optB88-vdW predicts that the (010) surface of WP2 (C2/m) (7.9 Å film) has a calculated band gap of 0.00 eV. As measured, bulk WP2 (Cmc21) has a band gap of 0 eV (a metal, no gap).

BEEF-vdW predicts that Bi$_{\mathrm{Po}}$ in La$_2$PoH$_4$ (R-3m, #166) (1 in 4) (remark: doubtful: it includes the strain energy of another functional's geometry) has a substitution energy of 1.55 eV.

r2SCAN gives V$_{\mathrm{Hf}}^{×}$ in a sheet of Hf$_2$SnS$_6$ (36-atom cell) an ionization energy of 6.74 eV.

rSCAN gives Ag$_{\mathrm{i}}^{×}$ in Mg$_5$RhAg (P4/mmm, #123) (28-atom cell) a density of states within about 0.4 eV of the Fermi level of 0.386 states/eV per atom.

SevenNet-0 (machine-learned potential) gives RbMgAgTe$_2$ (I-4m2, #119) a volume of 33.6 Å³/atom.

N12-SX gives the (110) surface of Hg2STe (I-42d) (6.6 Å film) an ionization energy of 5.42 eV.

HSE06 gives Hg$_{\mathrm{In}}$ in wolframite InNbO$_4$ (1 in 4) (remark: doubtful: it includes the strain energy of another functional's geometry) a substitution energy of 5.66 eV.

LDA predicts that a (11-20)-oriented surface of Y$_4$PtZn$_2$Al (R-3m, #166) (5.0 Å film) has a work function of 2.64 eV.

r2SCAN predicts that V$_{\mathrm{Sb}}^{×}$ (7-fold site) in La$_3$ZrSb$_5$ (P6$_3$/mcm, #193) (36-atom cell) has a mean outward shift of the defect site's first shell of neighbours of 0.119 Å and a largest shift of a host atom of 0.179 Å.

LDA gives a (110)-oriented surface of MnNiSn (F-43m, #216) (8.2 Å film) a density of states within about 0.2 eV of the Fermi level of 0.575 states/eV per atom and a largest spin moment on one atom of 4.246 μB.

r2SCAN predicts that MoSi2-type Au$_2$Al has a density of states within about 0.2 eV of the Fermi level of 0.225 states/eV per atom and a mean Fermi velocity of 12.26 10⁵ m/s.

PBEsol predicts that Cs$_4$Pd$_2$Te$_3$Se (Pm, #6) has a transverse speed of sound in a polycrystal of 1.055 km/s and an elastic Debye temperature of 108.1 K.

r2SCAN predicts that FeCo$_3$N (R-3m, #166) has a density of states within about 0.4 eV of the Fermi level of 0.621 states/eV per atom, a spin polarisation near the Fermi level of -77.38 % and a largest spin moment on one atom of 3.245 μB.

PBEsol gives Re substituting for Mo in MoPt3 (P4/mmm) (1 in 9) (remark: doubtful) a substitution energy of 0.44 eV.

HLE16 predicts that a nanosheet of WMo$_3$Se$_4$Te$_4$ (Cm, #8) (2 layers) (remark: doubtful) has an electron affinity of 6.25 eV.

r2SCAN predicts that V$_{\mathrm{W}}^{×}$ (next to 1 Ga and 9 Si) in W$_2$GaSi$_3$ (P4mm, #99) (24-atom cell) has a density of states within about 0.4 eV of the Fermi level of 0.301 states/eV per atom.

HSE06 gives Cs$_2$AuAs (Cmcm, #63) a shear modulus (Hill average) of 4.89 GPa, a Young's modulus (Hill average) of 13.41 GPa, a Poisson's ratio (Hill average) of 0.371, a longitudinal speed of sound in a polycrystal of 2.009 km/s, a transverse speed of sound in a polycrystal of 0.909 km/s and an elastic Debye temperature of 91.01 K.

r2SCAN+SOC predicts that Mg$_{\mathrm{Ti}}$ in rocksalt TiC (Fm-3m, #225) (1 in 27) has a density of states within about 0.4 eV of the Fermi level of 0.181 states/eV per atom.

SOGGA predicts that the (11-20) surface of Ru3Rh3Co (R3m) (6.6 Å film) has a net magnetic moment of 0.40 μB/atom.

PBEsol gives a (001)-cut slab of TaNb$_{11}$ (about 15 Å thick, with W for the outermost Nb) a work function of 4.14 eV.

r2SCAN gives Y$_4$AlZn$_5$ (Amm2, #38) a formation energy of -0.43 eV/atom.

SOGGA predicts that Ba$_{\mathrm{Ra}}$ in Ra$_2$LuSbO$_6$ (Fm-3m, #225) (12.5% Ba) has a calculated widest gap near the Fermi level of 3.279 eV and a calculated gap between filled and empty levels of 3.279 eV.

r2SCAN+rVV10 predicts that a (11-20)-oriented surface of BeCdSSe (P3m1, #156) (9.5 Å film) has an electron affinity of 3.46 eV.

N12-SX predicts that Be$_{\mathrm{Li}}^{×}$ in LiBeAs (P6$_3$mc, #186) (72-atom cell) has a calculated widest gap near the Fermi level of 0.397 eV, a calculated gap between filled and empty levels of 0.397 eV, a net spin moment of the cell of 1 μB and a largest spin moment on one atom of 0.128 μB.

optB88-vdW predicts that Sc$_5$Sb$_4$Bi (Immm, #71) has a density of states within about 0.4 eV of the Fermi level of 0.211 states/eV per atom.

PBEsol gives V$_{\mathrm{Ti}}^{×}$ (site 3 of 3) in Ti$_5$Pt$_3$Ni$_2$Ge$_5$ (C2, #5) (30-atom cell) a calculated widest gap near the Fermi level of 0.338 eV and a calculated gap between filled and empty levels of 0.000 eV.

PBEsol predicts that a (100)-oriented surface of stannite-type Cu$_2$HgGeTe$_4$ (9.2 Å film) has an ionization energy of 4.83 eV.

HSE06 gives AgSnSb (F-43m, #216) a calculated band gap of 0.00 eV.

PBEsol gives a (10-10)-oriented surface of Ru$_3$CuAl$_2$ (P-3m1, #164) (10.9 Å film) a density of states within about 0.2 eV of the Fermi level of 0.834 states/eV per atom.

HSE06 gives a (10-10)-oriented surface of La$_3$ZnAl$_3$Si$_2$ (P-62m, #189) (6.2 Å film) (remark: doubtful: it includes the strain energy of another functional's geometry) a surface energy of 1.04 J/m2.

HISS predicts that C$_{\mathrm{i}}^{×}$ in Co$_4$NiCu (R3, #146) (24-atom cell) (remark: doubtful: the cells may be in different spin or electronic states, so their differences needn't come from the stated change) has a density of states within about 0.4 eV of the Fermi level of 0.167 states/eV per atom, a spin polarisation near the Fermi level of 10.12 %, a net spin moment of the cell of 34.02 μB and a largest spin moment on one atom of 2.255 μB.

GW (G₀W₀@r2SCAN) predicts that a nanosheet of Ge$_4$SSe$_2$Te (Pm, #6) (2 layers) has a calculated band gap of 1.84 eV.